Computed values

Within r2SCAN+U, CdAu₂O₄ (space group I4₁/a) is found to have an enthalpy of formation of -0.67 eV atom⁻¹. tetragonal sodium tantalate was studied in HSE06, where its enthalpy of formation equals -2.73 eV atom⁻¹. When NaTaO3 (orthorhombic perovskite, Pnma) is measured, the formation enthalpy is -1378 kJ/mol, or -2.856 eV/atom (powder, 298 K, oxide melt solution calorimetry with thermochemical cycle). TiVO4 (space group Amm2) was studied in r2SCAN+U, where its enthalpy of formation equals -2.86 eV atom⁻¹. ZrSnO₄ (space group Cmmm) was studied in HSE06+D3, where its enthalpy of formation equals -2.67 eV atom⁻¹. Tl₂Cu₃GaSe₄ (space group C222) was studied in r2SCAN+rVV10, where its enthalpy of formation equals -0.38 eV atom⁻¹. Li4CuGa3 (space group P-4m2) was studied in r2SCAN, where its enthalpy of formation equals -0.34 eV atom⁻¹. Mg₃WN₄ (space group Pmn2₁) was studied in r2SCAN, where its enthalpy of formation equals -1.08 eV atom⁻¹. Within r2SCAN+U, Mg30CoAlO32 (space group P4/mmm) is found to have an enthalpy of formation of -2.98 eV atom⁻¹. Within r2SCAN+U, Cu₇Mn₁₁O₂₄ (space group P1) is found to have an enthalpy of formation of -1.58 eV atom⁻¹. Within r2SCAN+rVV10, NdScSe₃ (space group Pnma) is found to have an enthalpy of formation of -1.94 eV atom⁻¹. Within HSE06, Zn2SiS4 (space group I-42m) is found to have an enthalpy of formation of -0.86 eV atom⁻¹. Within r2SCAN, Ca₅Si₂Sb (space group I4/mcm) is found to have an enthalpy of formation of -0.81 eV atom⁻¹. CaCu₂O₂ (space group I4₁/amd) was studied in r2SCAN, where its enthalpy of formation equals -1.54 eV atom⁻¹. Within r2SCANh, LaTa7O19 (space group P-6c2) is found to have an enthalpy of formation of -3.23 eV atom⁻¹. BiSc₃S₆ (space group P2₁/m) was studied in r2SCAN+rVV10, where its enthalpy of formation equals -1.74 eV atom⁻¹. Within HSE06, MgBe₂Se₃ (space group Cc) is found to have an enthalpy of formation of -1.05 eV atom⁻¹. CdIn₂SnP₄ (space group I-42m) was studied in r2SCAN+rVV10, where its enthalpy of formation equals -0.26 eV atom⁻¹. Within r2SCAN+rVV10, Ba3SiO5 (space group I4/mcm) is found to have an enthalpy of formation of -3.23 eV atom⁻¹. Within r2SCAN+rVV10, Sr₃ScRhO₆ (space group R-3c) is found to have an enthalpy of formation of -2.92 eV atom⁻¹. CuHg₂Te₃ (space group Imm2) was studied in r2SCAN+rVV10, where its enthalpy of formation equals -0.11 eV atom⁻¹. Within r2SCAN+U, sillenite Bi₂₅FeO₄₀ (space group P23) is found to have an enthalpy of formation of -1.36 eV atom⁻¹. Cu₃ZnW₄O₁₆ (space group P1) was studied in r2SCAN+U, where its enthalpy of formation equals -1.83 eV atom⁻¹. Within LDA, NdFeGe₂ (space group P2₁/m) is found to have an enthalpy of formation of -0.62 eV atom⁻¹. Within r2SCAN+rVV10, high-temperature cubic potassium perchlorate is found to have an enthalpy of formation of -0.73 eV atom⁻¹. In experiments on KClO4 (Pnma), the formation enthalpy is -104 kcal/mol (298 K).